Calculated properties

- tungsten hemiboride [I4/mcm, #140]: PET-OMat-S (machine-learned potential) volume 12.4 Å³ per atom [expt.: volume = 12.26 Å³/atom (diffraction)]